DFT results

r2SCAN gives BaSi2 [P6/mmm] (-2% biaxial strain in the (11-20) plane) a lowest optical phonon at the zone centre (negative if imaginary) of -55.77 cm⁻¹. HSE06 predicts that GaAl3As3Sb [#8] (remark: without LO-TO splitting) has a top optical phonon of 363 cm⁻¹. PBEsol predicts that PNO [#9] has a lowest optical phonon at the zone centre (negative if imaginary) of 209.6 cm⁻¹, a mean lattice thermal conductivity at 300 K of 42.42 W/(m K) and a mean lattice thermal conductivity at 300 K with a single isotope of each element of 42.46 W/(m K). LC-ωPBE+SOC gives PbSi7C8 [R3m] a computed smallest direct gap of 6.592 eV. vdW-DF3-opt1 predicts that MgZnPb2As4 [#82] (uniaxial strain ε = +2.4% along [100]) has a volume of 28.1 Å³ per atom. TASK gives MgZn2Ga2O6 [R3m] a computed smallest direct gap of 2.970 eV. PBEsol gives Na2SrGeI6 [#146] a volume of 38.2 Å³ per atom. HISS gives NbNiIrPt [#47] a computed band gap of 0.00 eV. r2SCAN predicts that ZrAgPdAl [#216] has a density of 8.023 g/cm³, a mean distance to the nearest neighbour of 2.817 Å, a lattice constant a of 6.505 Å and a mean distance from the Ag site to its 12 nearest neighbours of 2.962 Å. PBEsol gives Mg2ZrPt3 [#123] (remark: doubtful) a density of states within about 0.2 eV of the Fermi level of 0.478 states/eV per atom. r2SCAN+SOC gives delta-YH2 [#225] a volume of 11.7 Å³ per atom. In the lab, YH2 (Fm-3m) shows a volume of 11.71 Å³/atom (diffraction). HSE06 gives TiIrCoAl [#216] (remark: without LO-TO splitting) a top optical phonon of 325 cm⁻¹.